{"compound": "GaP with 10^17.25 beryllium dopant atoms per cubic centimetre, synthesized at 850 °C with the anion share set to 0.2", "method": "HSE (33% exact exchange) defect energies in mass action", "log₁₀(p/cm⁻³)": 17.22, "solute supersaturation Δμ [eV]": -0.692}
{"compound": "SiPS", "space_group": "Pnna, #52", "system": "(001) facet, against: water", "method": "r2SCAN+rVV10", "IE (semilocal DFT) [eV]": 5.93, "EA (semi-local DFT) [eV]": 3.79}
{"compound": "Y₂HgSe₄", "space_group": "P2/c, #13", "system": "(010) facet", "method": "r2SCAN+rVV10", "specific surface energy [J/m2]": 0.19}
{"compound": "gallium-doped germanium grown at 800 °C with a dopant concentration of 10^18 cm⁻³", "method": "VASP (PBEsol)", "remark": "an upper limit", "log10 of the compensating charge concentration in cm⁻³": 12}
{"compound": "Ru₂IrP₂", "space_group": "P-3m1, #164", "system": "(0001) facet", "method": "RPBE", "RPBE energy barrier for dissociative chemisorption of H₂(g) [eV]": 0.10, "ETS for H₂ dissociation in RPBE [eV]": 0.10, "final-state energy EFS for H₂ dissociation (adjacent fragments, RPBE) [eV]": -0.32}
{"compound": "Lu₂Te₃", "space_group": "R-3, #148", "method": "r2SCAN", "density [g cm⁻³]": 7.17, "energy relative to competing phases [meV atom⁻¹]": 8, "cohesion energy [eV per atom]": 4.64, "measured": "Lu2Te3 (Fddd): density 7.8 g/cm³"}
{"compound": "Mo₂BC", "space_group": "Cmcm, #63", "system": "compare: mixture", "method": "BEEF-vdW", "BEEF-vdW formation energy [eV per atom]": -0.255, "BEEF-vdW ensemble spread in E_form [eV per atom]": 0.117, "uncertainty in the energy above the competing-phase mixture [meV atom⁻¹]": 20, "proportion of ensemble members predicting it to be more stable than the competing-phase mixture [%]": 1}
{"compound": "Cs3CaCl5", "space_group": "I4/mcm", "method": "a hybrid's calculation of manganese's light (HSE06 ΔSCF on r2SCAN+U's structure, scaled to measurement)", "photon energy of Mn(II) emission [eV]": 2.27}
{"compound": "PdCd", "space_group": "P4/mmm", "system": "(101) surface", "method": "PBE", "specific surface energy [J/m2]": 0.91}
{"compound": "KOs2B2", "space_group": "I4/mmm", "system": "(001) surface", "method": "r2SCAN", "work function Φ [eV]": 1.06}
{"compound": "Pt3Sn/Re(0001) at +1.5% strain, 180 °C", "method": "RPBE energies in a Boltzmann average over cells with 0 to 3 CO", "θ_CO [ML]": 0.00}
{"compound": "ZrSi₂", "space_group": "Cmcm, #63", "method": "r2SCAN", "density [g cm⁻³]": 4.87, "energy relative to competing phases [meV atom⁻¹]": -2, "cohesion energy [eV per atom]": 5.66, "total DOS at the Fermi energy [per eV per atom]": 0.22, "measured": "density 4.88 g/cm³ (orthorhombic)"}